Simulation summary

monoclinic AlNbO₄ (C2/m, monoclinic) (-1.5% biaxial strain in the (001) plane) was studied in r2SCAN+rVV10, where its calculated VBM–CBM gap equals 4.07 eV. Within DFT (LDA), AsBi₂S₃ (P3̄m1, trigonal) (at 1 GPa) is found to have a calculated VBM–CBM gap of 0.00 eV. Within HSE06@PBE, ordered Hf₀.₅Zr₀.₅O₂ (Pc, monoclinic) (-0.8% biaxial strain in the (001) plane) is found to have a calculated VBM–CBM gap of 5.98 eV. Br₆K₂Se (Fm3̄m, cubic) (-1% uniaxial strain along [111]) was studied in HSE06@PBE, where its calculated VBM–CBM gap equals 2.40 eV. An atomically thin sheet of SSeZr was studied in DFT (r2SCAN), where its calculated VBM–CBM gap equals 1.12 eV. Within PBE+D3(BJ), AsBrTa (P6̄m2, hexagonal) is found to have a calculated VBM–CBM gap of 0.00 eV. Within HSE06@PBE, the lithium strontium gallium phosphide LiSrGaP₂ (I4̄m2, tetragonal) (+2% uniaxial strain along [110]) is found to have a calculated VBM–CBM gap of 1.28 eV. NbW3S8 (P-6m2) (-2% uniaxial strain along [0001]) was studied in GFN1-xTB (tight binding), where its calculated VBM–CBM gap equals 0.00 eV. Within DFT (LDA), Ge₃Ni₂SiZr₂ (Pm, monoclinic) is found to have a calculated VBM–CBM gap of 0.00 eV. Within DFT (PBE), HfSi2O6 (C2) is found to have a calculated VBM–CBM gap of 5.04 eV. Within GW (G0W0 from LDA), InGaAlN3 (P3m1) is found to have a calculated VBM–CBM gap of 1.81 eV. Within HSEsol, Ba2ZrPbO6 (P4/mmm) (on the lattice of Ba2TiPbO6) is found to have a calculated VBM–CBM gap of 1.83 eV. Within hybrid DFT (HSE06), Y2Hf2O5Se2 (I4/mmm) (at 4 GPa) is found to have a calculated VBM–CBM gap of 2.94 eV. ordered SnS₀.₅Se₁.₅ (P3̄m1, trigonal) was studied in HSE06@PBE, where its calculated VBM–CBM gap equals 1.10 eV. Within rSCAN, the barium yttrium titanium oxide Ba₂YTi₃O₈ (P4/mmm, tetragonal) is found to have a calculated VBM–CBM gap of 0.00 eV. Within DFT (LDA), NbMoSe3Te (P3m1) (+1% biaxial strain in the (0001) plane) is found to have a calculated VBM–CBM gap of 0.00 eV. Within HSE06@PBE, GeO₆SnZn₂ (R3, rhombohedral) (-0.8% biaxial strain in the (10-10) plane) is found to have a calculated VBM–CBM gap of 3.34 eV. Within DFT (PBE), the ruthenium platinum palladium silicide Ru₂PtPdSi₈ (R3m, rhombohedral) (at 6 GPa) is found to have a calculated VBM–CBM gap of 0.00 eV. Within DFT (PBEsol), PdAu intermetallic (R3̄m, rhombohedral) (-1% biaxial strain in the (0001) plane) is found to have a calculated VBM–CBM gap of 0.00 eV. A sheet of SbVN2Cl2 was studied in DFT (PBEsol), where its calculated VBM–CBM gap equals 0.00 eV. B11 CuTi was studied in vdW-DF2, where its calculated VBM–CBM gap equals 0.00 eV. Within AM05, CuInAl intermetallic (F4̄3m, cubic) (on the lattice of AuInAl) is found to have a calculated VBM–CBM gap of 0.00 eV. Within HSE06@PBE, rock-salt BrNa (Fm3̄m, cubic) is found to have a calculated VBM–CBM gap of 5.32 eV. Measurements on it find an optical gap of 6.7 eV (lowest absorption peak). Within DFT (PBEsol), Au₅Ga intermetallic (R32, rhombohedral) (+2% biaxial strain in the (11-20) plane, other dimensions held) is found to have a calculated VBM–CBM gap of 0.00 eV. ordered W₀.₅Mo₀.₅Al₅ (P312, trigonal) was studied in DFT (PBEsol), where its calculated VBM–CBM gap equals 0.00 eV. the indium gallium scandium nitride InGa₂ScN₄ (P4̄2m, tetragonal) (-1% uniaxial strain along [100]) was studied in DFT (PBE), where its calculated VBM–CBM gap equals 1.78 eV. Within PW91, AsNa₂PRe₂ (P4mm, tetragonal) is found to have a calculated VBM–CBM gap of 0.00 eV. Within DFT (PBEsol), FePtNi4 (P3m1) (+1% biaxial strain in the (0001) plane, other dimensions held) is found to have a calculated VBM–CBM gap of 0.00 eV. the strontium aluminum hafnium oxide SrAl₂HfO₆ (R32, rhombohedral) was studied in PBE0, where its calculated VBM–CBM gap equals 6.13 eV. marcasite-type FeP2 (Pnnm) was studied in DFT (PBE), where its calculated VBM–CBM gap equals 0.40 eV. Experimentally, it has a band gap of 0.4 eV (C18). Within DFT (PBEsol), the hafnium niobium molybdenum nitride HfNb₂Mo₃N₆ (P3m1, trigonal) (-3% uniaxial strain along [1-100]) is found to have a calculated VBM–CBM gap of 0.00 eV. Within GFN1-xTB (tight binding), C₂Ge₂Si₃Sn (Pm, monoclinic) (+1.6% biaxial strain in the (010) plane, other dimensions held) is found to have a calculated VBM–CBM gap of 0.00 eV.